{"formula": "Hf3La2O9", "sg": "I23", "xc": "r2SCAN", "lattice constant a [Å]": 9.410}
{"formula": "Ti3Zr4N7", "sg": "P-1", "case": "Fe substituting for Ti (FeTi) (site 2 of 2), 1 of 6 replaced", "xc": "r2SCAN", "lattice constant a [Å]": 3.147, "lattice constant b [Å]": 7.060, "lattice constant c [Å]": 7.704, "mean distance from the doped site to its 6 nearest neighbours [Å]": 2.243, "change in volume per atom [%]": 0.261}
{"formula": "AuSc4SeS2", "sg": "P2/m", "xc": "r2SCAN", "lattice constant a [Å]": 6.536, "lattice constant b [Å]": 3.708, "lattice constant c [Å]": 6.705}
{"formula": "In8P4As3Sb", "sg": "Cm", "xc": "r2SCAN", "lattice constant a [Å]": 28.12, "lattice constant b [Å]": 4.287, "lattice constant c [Å]": 7.422}
{"formula": "Au3YCa2", "sg": "C2/m", "case": "Hf substituting for Y (HfY), 1 of 4 replaced", "xc": "r2SCAN", "lattice constant a [Å]": 5.043, "lattice constant b [Å]": 15.38, "lattice constant c [Å]": 3.557, "mean distance from the doped site to its 8 nearest neighbours [Å]": 2.873, "change in volume per atom [%]": -1.250}
{"formula": "chalcopyrite CuInS2", "sg": "I-42d", "case": "Mo substituting for Cu, 25% Mo", "xc": "r2SCAN", "lattice constant a [Å]": 5.651, "lattice constant c [Å]": 11.11, "mean distance from the doped site to its 4 nearest neighbours [Å]": 2.298, "change in volume per atom [%]": 4.480}
{"formula": "Zr6Fe7", "sg": "R-3m", "xc": "PBEsol", "lattice constant a [Å]": 4.938, "lattice constant c [Å]": 27.93, "density [g/cm³]": 7.926, "mean distance to the nearest neighbour [Å]": 2.616, "shortest distance between two atoms [Å]": 2.457}
{"formula": "Pd3Zn2O8", "sg": "C2/m", "xc": "HSE06", "lattice constant a [Å]": 9.789, "lattice constant b [Å]": 5.903, "lattice constant c [Å]": 5.152, "density [g/cm³]": 6.586, "mean distance to the nearest neighbour [Å]": 1.969, "β of the conventional cell [°]": 101.8}
{"formula": "Al5NiIrRu3", "sg": "P4mm", "xc": "r2SCAN", "lattice constant a [Å]": 2.978, "lattice constant c [Å]": 14.66}
{"formula": "InZnRhZr", "sg": "F-43m", "xc": "r2SCAN", "lattice constant a [Å]": 6.507}
{"formula": "ZnPtSr", "sg": "P4/nmm", "xc": "r2SCAN", "lattice constant a [Å]": 4.375, "lattice constant c [Å]": 7.161, "density [g/cm³]": 8.434, "mean distance to the nearest neighbour [Å]": 2.817, "shortest distance between two atoms [Å]": 2.599}
{"formula": "NaK2BP2", "sg": "C2/m", "xc": "r2SCAN", "lattice constant a [Å]": 12.54, "lattice constant b [Å]": 4.981, "lattice constant c [Å]": 12.09, "measured": "a = 12.561, b = 5.003, c = 12.092 Å (diffraction, on the paper's own axes)"}
{"formula": "Al3CoMn2", "sg": "P4/mmm", "case": "Sn substituting for Al (SnAl) (12-fold site), 1 of 12 replaced", "xc": "PBEsol", "lattice constant a [Å]": 2.775, "lattice constant c [Å]": 9.754, "mean distance from the doped site to its 12 nearest neighbours [Å]": 2.707, "change in volume per atom [%]": 2.268}
{"formula": "GaCo7", "sg": "Fm-3m", "case": "Ge substituting for Ga (GeGa), 1 of 4 replaced", "xc": "r2SCAN", "lattice constant a [Å]": 7.096, "mean distance from the doped site to its 12 nearest neighbours [Å]": 2.505, "change in volume per atom [%]": -0.151}
{"formula": "Hf5Te4", "sg": "I4/m", "case": "Y substituting for Hf (YHf) (12-fold site), 20% Y substitution", "xc": "r2SCAN", "lattice constant a [Å]": 11.06, "lattice constant c [Å]": 3.737, "mean distance from the doped site to its 12 nearest neighbours [Å]": 3.237, "change in volume per atom [%]": 5.040}
{"formula": "CsBC2F8", "sg": "P21/m", "case": "Cl substituting for F (ClF) (site 2 of 5), 1 of 16 replaced", "xc": "r2SCAN", "lattice constant a [Å]": 6.046, "lattice constant b [Å]": 7.435, "lattice constant c [Å]": 8.281, "mean distance from the doped site to its nearest neighbour [Å]": 1.784, "change in volume per atom [%]": 4.657}
{"formula": "V2Zr3C5", "sg": "R-3m", "case": "Ti substituting for Zr (Ti_{Zr}) (site 2 of 2), 1 of 12 replaced", "xc": "r2SCAN", "remark": "doubtful: the cells may differ in a second way, such as a distortion that only some of them made, so their differences needn't come from the stated change", "lattice constant a [Å]": 3.186, "lattice constant c [Å]": 38.37, "change in volume per atom [%]": -1.062}
{"formula": "Mo2K2O7", "sg": "P-1", "case": "F substituting for O (FO) (site 3 of 7), 1 of 28 replaced", "xc": "HSE06", "lattice constant a [Å]": 6.996, "lattice constant b [Å]": 7.325, "lattice constant c [Å]": 7.654, "mean distance from the doped site to its nearest neighbour [Å]": 2.012, "change in volume per atom [%]": 0.328}
{"formula": "Ta4Ba5O15", "sg": "P-3m1", "case": "Bi substituting for Ta (BiTa) (3-fold site), 1 of 4 replaced", "xc": "r2SCAN", "lattice constant a [Å]": 5.842, "lattice constant c [Å]": 11.92, "mean distance from the doped site to its 3 nearest neighbours [Å]": 1.994, "change in volume per atom [%]": 2.106}
{"formula": "1T-TiS2", "case": "Au substituting for Ti (AuTi), 1 of 9 replaced", "xc": "r2SCAN+D3(BJ)", "lattice constant a [Å]": 3.419, "lattice constant c [Å]": 5.675, "mean distance from the doped site to its 6 nearest neighbours [Å]": 2.474, "change in volume per atom [%]": 0.518}
{"formula": "FeZr3N", "sg": "Cmcm", "case": "Co substituting for Fe (CoFe), 1 of 6 replaced", "xc": "PBEsol", "lattice constant a [Å]": 3.246, "lattice constant b [Å]": 11.09, "lattice constant c [Å]": 8.659, "mean distance from the doped site to its 6 nearest neighbours [Å]": 2.623, "change in volume per atom [%]": 0.027}
{"formula": "MgY2Zn4", "sg": "C2/m", "xc": "r2SCAN", "lattice constant a [Å]": 10.20, "lattice constant b [Å]": 4.469, "lattice constant c [Å]": 6.403, "density [g/cm³]": 5.524, "mean distance to the nearest neighbour [Å]": 2.690, "β of the conventional cell [°]": 107.2}
{"formula": "AlGa3Co8Mn4", "sg": "R-3m", "case": "Li substituting for Ga (LiGa) (site 2 of 2), 1 of 9 replaced", "xc": "PBEsol", "lattice constant a [Å]": 3.973, "lattice constant c [Å]": 38.93, "mean distance from the doped site to its 8 nearest neighbours [Å]": 2.408, "change in volume per atom [%]": -0.648}
{"formula": "Ir2BaB2", "sg": "I4/mmm", "xc": "PBEsol", "lattice constant a [Å]": 3.912, "lattice constant c [Å]": 11.32, "measured": "a = 3.935 Å"}